Calculated properties

Compound	Symmetry	Case	Method	Remark	Result	experiment
ordered Sn0.5Ge0.25Si0.25	No. 115	+1% axial strain in the [110] direction	LAK	-	theoretical band gap 0.20 eV	-
ordered CoGe1.75Si0.25	No. 5	-	DFT (PBE)	-	volume 14.4 Å³/atom	-
ordered Cd0.875Hg0.125Se	No. 8	-	PBEsol+D3	-	mean electron effective mass 0.05 m_e	-
GeSi2O6	C2	+1.2% biaxial strain in the (001) plane	SevenNet-l3i5 (machine-learned potential)	-	volume 13.9 Å³/atom	-
wurtzite BP	-	-2% isotropic strain within the (0001) plane	DFT (PBE)	-	energy relative to the unstrained cell 14.07 meV/atom; mean in-plane stress, positive in tension -9.925 GPa	-
α-SnO	No. 129	-	SevenNet-0 (machine-learned potential)	doubtful: it includes the strain energy of another functional's geometry	formation energy -1.32 eV/atom	formation enthalpy = -68.4 kcal/mol (single crystal, 298 K)
Fe3TlSe3	P63/m	-	DFT (PBE)	-	formation energy -0.29 eV/atom	-
L12 LaSn3	Pm-3m	-	DFT (r2SCAN)	-	Poisson's ratio (Hill average) 0.287; longitudinal speed of sound in a polycrystal 3.658 km/s; transverse speed of sound in a polycrystal 1.998 km/s; elastic Debye temperature 219.7 K	Debye temperature = 205 K (calorimetric, experimental value quoted from Bucher et al.)
BaSrHf2O6	P4/mmm	+2.25% shear strain between [001] and [110]	DFT (r2SCAN)	-	mean distance to the nearest neighbour 2.226 Å; shortest distance from O to its first shell of neighbours 2.040 Å; longest distance from O to its first shell of neighbours 2.095 Å	-
Mg2CdCaS4	No. 8	-	DFT (PBE)	-	mean electron effective mass 0.25 m_e	-
HfZr2Nb2N5	No. 160	-	MACE-MPA-0 (machine-learned potential)	-	volume 11.6 Å³/atom	-
ZnAl7	No. 166	-	PET-MAD-S 1.6 (machine-learned potential)	-	lowest optical phonon at the zone centre (negative if imaginary) 52.19 cm⁻¹	-
ordered GaP0.5As0.25Sb0.25	No. 160	same cell size and shape as In4P2AsSb	MACE-MPA-0 (machine-learned potential)	-	elastic constant C44 22.69 GPa; Poisson's ratio (Hill average) 0.013; longitudinal speed of sound in a polycrystal 3.530 km/s; transverse speed of sound in a polycrystal 2.479 km/s; elastic Debye temperature 259.0 K	-
InVO4	No. 65	-	DFT (PBE)	-	theoretical smallest direct gap 0.573 eV	-
Cu4TiS4	No. 121	-	hybrid DFT (HSE06)	-	theoretical band gap 2.42 eV	-
MoNbS4	No. 187	+2.4% isotropic strain within the (0001) plane	GFN1-xTB (tight binding)	-	density of states within about 0.2 eV of the Fermi level 0.782 states/eV per atom; energy relative to the unstrained cell 10.14 meV/atom; mean in-plane stress, positive in tension 3.680 GPa	-
Eu2Hg6Al	C2/m	-	PBE+U	-	net magnetic moment 1.60 μB/atom	-
Sc3V3Tl2C2	P-4m2	-	DFT (PBEsol)	-	density of states within about 0.2 eV of the Fermi level 0.590 states/eV per atom; spin polarisation near the Fermi level -8.55 %; largest spin moment on one atom 0.807 μB	-
ordered PtSSe0.5Te0.5	No. 12	-	DFT (LDA)	doubtful: it includes the strain energy of another functional's geometry	formation energy -0.39 eV/atom	-
Nb2O5	Pbam	at 10 GPa	GLLB-SC	doubtful	mean electron effective mass 0.78 m_e	Nb2O5 (α): electron mass = 4 m_e (oxygen-deficient, n-type, Seebeck effect)
IrMoO5	No. 38	(001)-plane biaxial strain: +3.6%, cell clamped out of plane	DFT (r2SCAN)	-	mean distance to the nearest neighbour 1.926 Å; shortest distance from O to its first shell of neighbours 1.776 Å; longest distance from O to its first shell of neighbours 2.074 Å	-
beta-InSe	-	-	DFT (r2SCAN)	-	theoretical band gap 0.78 eV	band gap = 1.34 eV (as the energy of the lowest free exciton, at 17 K, by optical absorption, on a single crystal)
GaAlSbBi	No. 156	+0.75% isotropic strain within the (0001) plane	PET-OMat-S (machine-learned potential)	without LO-TO splitting	highest zone-center phonon frequency 291 cm-1	-
VW2	No. 69	-0.8% isotropic strain within the (001) plane	DFT (PBEsol)	-	density of states within about 0.2 eV of the Fermi level 0.540 states/eV per atom; mean Fermi velocity 6.500 10⁵ m/s; energy relative to the unstrained cell 2.840 meV/atom; mean in-plane stress, positive in tension -3.950 GPa	-
Co3Cu4Pt	No. 156	+1.6% isotropic strain within the (0001) plane	DFT (PBEsol)	-	strain normal to the (0001) plane -1.142 %	-
PbTi2SiO8	No. 156	-	DFT (LDA)	doubtful	hole mass (harmonic mean over directions) 1.927 m_e	-
Ge7Si	P3m1	-2.25% uniaxial strain along [11-20], other dimensions held	r2SCAN0	-	theoretical smallest direct gap 1.645 eV	-
orthorhombic PtSi	Pnma	+2% uniaxial strain along [100]	PET-OMAD-S (machine-learned potential)	-	volume 15.0 Å³/atom	unstrained PtSi (Pnma): volume = 14.79 Å³/atom (diffraction)
Sm6Co2In	No. 71	-	DFT (PBE)	-	lattice constant a 9.530 Å; lattice constant b 9.935 Å; lattice constant c 10.16 Å	-
CoAg	No. 221	-	MACE-MPA-0 (machine-learned potential)	without LO-TO splitting	highest zone-center phonon frequency 178 cm-1	-
Mg2Pb	Fm-3m	-	SevenNet-0 (machine-learned potential)	-	formation energy -0.05 eV/atom	formation enthalpy = -12.6 kcal/mol
PtSb2	No. 164	-	LAK	-	density of states within about 0.4 eV of the Fermi level 0.475 states/eV per atom	-